DFT results

r2SCAN+rVV10 gives Ta2CCl2 (R-3m) a V/N of 17 Å³ per atom. DFT-r2SCAN predicts that BeCrTiB (Pmmn) has a V/N of 10 Å³ per atom. DFT-r2SCAN predicts that LuBe2 (Fd-3m) has a V/N of 14 Å³ per atom. DFT-r2SCAN predicts that Li2AgLuCl6 (P-31c) has a V/N of 23 Å³ per atom. DFT-r2SCAN predicts that KTaSe3 (Pna21) has a V/N of 28 Å³ per atom. DFT-PBE gives CeIr2Si2 (I4/mmm) a V/N of 17 Å³ per atom. When CeIr2Si2 (I4/mmm) is measured, the volume is 17.00 Å³/atom (diffraction). DFT-r2SCAN predicts that Ir3B2 (P63/mmc) has a V/N of 12 Å³ per atom. r2SCAN+U predicts that MnRaO2 (P41212) has a V/N of 18 Å³ per atom. DFT-r2SCAN gives ZnPt3Ti3Sb2 (P3m1) a V/N of 19 Å³ per atom. DFT-r2SCAN predicts that BaCdSi (P63/mmc) has a V/N of 30 Å³ per atom. DFT-PBE predicts that Lu2RhAuSb2 (I-42d) has a V/N of 24 Å³ per atom. DFT-PBE gives Sr2GeO4 (Fddd) a V/N of 17 Å³ per atom.